Crystal; Symmetry; System; Method; Computed lowest direct bandgap [eV]; observed
trigonal CdS; P3m1; -; HSE06@PBE; 1.924; CdS (greenockite, P63mc): band gap = 2.4 eV
cubic HAlO2; Pa-3; +0.8% uniaxial deformation along [001]; LDA; 5.391; -
trigonal Ge5Si7; P3m1; -; GGA-PBE; 0.711; -
LaYGa2O6; P4/mmm; -; HSE; 4.559; -
HfSnS2Se2; P3m1; -; LAK; 1.421; -
RbGeBrI2; Cm; +3.6% uniaxial strain along [001], other dimensions held; PBE+D3(BJ); 0.880; -
tetragonal SnPbRb2I6; P4/mmm; -; PBEsol+D3(BJ); 0.760; -
tetragonal TaYO4; P-4m2; P = 12 GPa; PW91; 2.960; TaYO4 (C2/c) at ambient pressure: band gap = 5.0 eV (transmittance)
Ba2Hf2O5S; I4/mmm; -2.25% uniaxial strain along [110]; GGA-PBE; 2.046; -
PbSeO3; P21/m; -0.5% uniaxial strain along [100]; rev-vdW-DF2; 2.860; unstrained PbSeO3 (P21/m): band gap = 3.17 eV
trigonal ZrSiC2; P3m1; -; r²SCAN; 1.384; -
ScPb2SbO6; Fm-3m; -; GGA-PBE; 2.678; -